Simulation summary

| formula | symmetry | system | functional | remark | result | measured |
|---|---|---|---|---|---|---|
| ThPb | I4_1/amd, tetragonal | - | DFT (PBEsol) | - | formation energy per atom -0.27 eV atom⁻¹ | - |
| TiSnO4 | Pnc2, orthorhombic | -2.4% uniaxial strain along [010], other dimensions held | DFT (PBE) | doubtful | harmonic mean of the directional hole effective masses 1.742 m0 | - |
| LaY2N3 | P-3m1, trigonal | - | DFT (PBEsol) | - | C44 107.0 GPa; polycrystalline Poisson's ratio ν (Hill average) 0.228; vL (polycrystal) 6.761 km/s; vt (polycrystal) 4.013 km/s; Debye characteristic temperature from elastic data 530.7 K | - |
| α-TiNBr | Pmmn, orthorhombic | -4.5% uniaxial strain along [001], other dimensions held | vdW-DF-C09 | - | strain energy Es 6.704 meV per atom; uniaxial stress (tension positive) -2.961 GPa | - |
| tetrataenite (NiFe) | - | +1.5% uniaxial strain along [001], other dimensions held | LAK | - | magnetic moment per atom 1.81 Bohr magnetons per atom | unstrained NiFe (alloy, Fm-3m): saturation moment per atom = 1.64 μB (magnetic induction) |
| W2In2BC | Amm2, orthorhombic | - | PET-MAD-S 1.6 (machine-learned potential) | without LO-TO splitting | highest phonon wavenumber at q = 0 (without LO–TO splitting) 637 1/cm | - |
| YGaAl2O6 | R32, rhombohedral | R3 order with 75% unlike pairs | DFT (PBE) | - | ΔE relative to the R3 ordered structure (100% unlike pairs) 11.60 meV per atom | - |
| InGaAl2S6 | R3, rhombohedral | - | MACE-MPA-0 (machine-learned potential) | - | Voigt–Reuss–Hill shear modulus 30.33 GPa; E_VRH 81.41 GPa; C11 139.2 GPa; C12 75.00 GPa; C13 50.81 GPa; C33 143.3 GPa | - |
| VTaC2 | P2/m, monoclinic | - | DFT-LDA | - | density of states within about 0.4 eV of the Fermi energy 0.443 states/eV per atom | - |
| NbTa2 | P-3m1, trigonal | - | DFT (PBEsol) | - | mass density 14.29 g/cm^3; mean nearest-neighbor separation 2.822 Å; cell length a 4.637 Å; c 2.838 Å; ⟨dNN⟩ (Ta site, 8-fold coordination) 2.847 Å | - |
| CuInS2 | P6_3/mmc, hexagonal | - | SevenNet-0 (machine-learned potential) | - | Voigt–Reuss–Hill shear modulus 13.03 GPa; E_VRH 36.20 GPa; C11 62.68 GPa; C12 30.89 GPa; C13 42.46 GPa; C33 200.6 GPa | - |
| Ti4Ru2CN | P-3m1, trigonal | - | DFT (PBE) | - | formation energy per atom -0.84 eV atom⁻¹ | - |
| EuNaInHg | P4/nmm | - | DFT (PBE) | - | maximum local spin moment 6.816 Bohr magnetons | - |
| ordered Zr0.5Hf0.5C | P4/mmm, tetragonal | - | DFT (PBE) | - | formation energy per atom -0.97 eV atom⁻¹ | - |
| cubic CsPbCl3 | Pm-3m | - | DFT (PBEsol) | - | volume 35.6 Å³ per atom | volume = 35.22 Å³/atom (diffraction) |
| K2Ge2CS | P3m1, trigonal | - | DFT-LDA | - | volume 19.5 Å³ per atom | - |